GeSe2O6 in P21/c, +0.5% biaxial strain in the (100) plane
functional: r²SCAN
volume: 14.3 Å^3/atom

Co5As in Cmmm
functional: PBEsol
volume: 10.7 Å^3/atom

Sr2CuIn3 in Cm
functional: r²SCAN+SOC
volume: 27.4 Å^3/atom

Ta2AsP in R3m
functional: PBEsol
volume: 16.4 Å^3/atom

Li2AlInSeS3 in P1
functional: PET-OMat-S (machine-learned potential)
volume: 22.5 Å^3/atom

RbKPdBr2Cl2 in P2/m
functional: AM05
volume: 33.4 Å^3/atom

InAl4PAs4 in Imm2
functional: GFN1-xTB (tight binding)
volume: 22.5 Å^3/atom

NbFeNiIn in Imm2
functional: r²SCAN+rVV10
volume: 14.6 Å^3/atom

NiAs-type SnCu, +2.4% biaxial strain parallel to (10-10)
functional: PET-OMAD-S (machine-learned potential)
volume: 18.7 Å^3/atom
expt.: unstrained SnCu (P63/mmc): volume = 19.33 Å³/atom (diffraction)

Cu3As in Pm-3m
functional: r²SCAN
volume: 23.2 Å^3/atom
expt.: Cu3As (P-3c1): volume = 13.48 Å³/atom (diffraction)

CaY2SnN in P4/mmm
functional: PET-MAD-S 1.6 (machine-learned potential)
volume: 22.3 Å^3/atom

CoMgSb in F-43m
functional: HSE06
volume: 17.8 Å^3/atom

AgLaCu in P4/nmm
functional: MS0
volume: 22.2 Å^3/atom

Sc3O in P6322
functional: r²SCAN
volume: 17.9 Å^3/atom

RuAl2 in Fddd, -3% biaxial strain parallel to (001)
functional: rSCAN
volume: 13.1 Å^3/atom

WRuCu2 in I4/mmm
functional: r²SCAN
volume: 13.2 Å^3/atom

ZrMoGe2Sb2 in P4mm
functional: rSCAN
volume: 19.4 Å^3/atom

Mg4RhZn in P4/mmm
functional: r²SCAN
volume: 17.8 Å^3/atom

Ti3Ir2NiAl3 in P-62m, +4.5% biaxial strain parallel to (0001)
functional: optB88-vdW
volume: 15.8 Å^3/atom

Co4Ga3Ge in P4/mmm, under uniaxial strain of +0.5% in the [110] direction
functional: HSE12s
volume: 14.8 Å^3/atom

cubic ZrN, under uniaxial strain of -1.5% in the [111] direction
functional: PBEsol
volume: 11.7 Å^3/atom
expt.: unstrained ZrN (Fm-3m): volume = 11.99 Å³/atom (diffraction)

Mg2Al3GaO8 in Cm
functional: optB88-vdW
volume: 9.1 Å^3/atom

B4P3Sb in P3m1, under uniaxial strain of -0.5% in the [1-100] direction
functional: BEEF-vdW
volume: 13.3 Å^3/atom

CaMg3C8 in Immm
functional: PET-OMAD-S (machine-learned potential)
volume: 13.7 Å^3/atom

Ca2Cd3Se4Te in Cm, under uniaxial strain of +1.5% in the [100] direction
functional: r²SCAN
volume: 25.6 Å^3/atom

MoAu5 in Cmmm
functional: PBEsol
remark: not the ground state
volume: 16.9 Å^3/atom

Cs2CaMgAs2 in P-4m2
functional: BLYP
volume: 37.5 Å^3/atom

TiNbCN in I-4m2
functional: PET-MAD-S 1.6 (machine-learned potential)
volume: 10.5 Å^3/atom

theta-Al2O3 in C2/m, at 1.5 GPa
functional: r²SCAN
volume: 9.3 Å^3/atom
expt.: Al2O3 (C2/m) at ambient pressure: volume = 9.37 Å³/atom (diffraction)

NiAl3 in C2/m
functional: HSE06
remark: doubtful: it relaxed to a cell whose proportions differ from the given one's by over 8%
volume: 14.1 Å^3/atom

Cs2SrF4 in I4/mmm, -1% biaxial strain parallel to (001)
functional: PET-OMAD-S+D3(BJ) (machine-learned potential)
volume: 22.3 Å^3/atom

monoclinic SiAs
functional: r²SCAN+D3(BJ)+SOC
volume: 22.7 Å^3/atom